Computed values

At the MACE-MPA-0 (machine-learned potential) level, GaInAsSb (P3m1, #156) shows a volume of 29.8 Å³ per atom.
At the Stillinger-Weber (force field) level, zincblende HgSe (F-43m, #216) (biaxial ε∥ = -1.2%, (001) plane) shows a volume of 27.9 Å³ per atom. When unstrained HgSe (F-43m) is measured, the volume is 27.98 Å³/atom (diffraction).
At the SevenNet-l3i5 (machine-learned potential) level, K2NaCl3 (P-3m1) (P-3m1 order with 33% unlike pairs) shows a volume of 29.1 Å³ per atom.
According to PBE+D3(BJ), MgHgI4 (P-4m2) (-1.5% biaxial strain in the (001) plane) has a volume of 39.4 Å³ per atom.